DFT results

When TiCo4Al3 (I4/mmm, No. 139) is calculated with r²SCAN, the atomic volume is 11.7 Å³ per atom.
We ran GGA-PBEsol on TiVCr4 (F-43m, No. 216) and found that its atomic volume is 12.5 Å³ per atom.
When InGa4PSb4 (R3m) is calculated with PET-OMat-S (machine-learned potential), the atomic volume is 29.4 Å³ per atom.
When Ru2ZnP (P4/mmm, No. 123) is calculated with PET-MAD-S 1.6 (machine-learned potential), the atomic volume is 12.6 Å³ per atom.
When W8SiGe3 (P422, No. 89) is calculated with AM05, the atomic volume is 14.8 Å³ per atom.
We ran HSE on Lu2Te3 (lutetium(III) telluride) (P21/m, No. 11) and found that its atomic volume is 34.0 Å³ per atom.
When Ta2VGeSi5 (C2) is calculated with GGA-PBEsol, the atomic volume is 14.0 Å³ per atom.
We ran MACE-MPA-0 (machine-learned potential) on V2Cu3 (I4/mmm, No. 139) and found that its atomic volume is 12.5 Å³ per atom.
When Pt (platinum) (Fm-3m, No. 225) ([001] axis strained uniaxially by +2%) is calculated with HSE, the atomic volume is 15.2 Å³ per atom. In experiments on unstrained Pt (Fm-3m), the volume is 15.08 Å³/atom (diffraction).
When Mg2Hg2STe3 (R3m) is calculated with GGA-PBEsol, the atomic volume is 31.4 Å³ per atom.
When TaPtCu (P-6m2, No. 187) is calculated with r²SCAN, the atomic volume is 14.8 Å³ per atom.
We ran LDA on CaSr2InO (P4/mmm, No. 123) and found that its atomic volume is 24.6 Å³ per atom.
We ran r²SCAN on K4AuBr2Cl (P2/m) and found that its atomic volume is 35.1 Å³ per atom.
When Ga5AlAs4Sb2 (P3m1, No. 156) is calculated with CAM-B3LYP+SOC, the atomic volume is 24.8 Å³ per atom.
When LaCuSnS3 (P21/m, No. 11) is calculated with r²SCAN (remark: doubtful: it relaxed to a cell whose proportions differ from the given one's by over 8%), the atomic volume is 24.8 Å³ per atom.
We ran HSEsol+SOC on Ca2Au2PSb (P3m1, No. 156) (external pressure of 1 GPa) and found that its atomic volume is 22.1 Å³ per atom.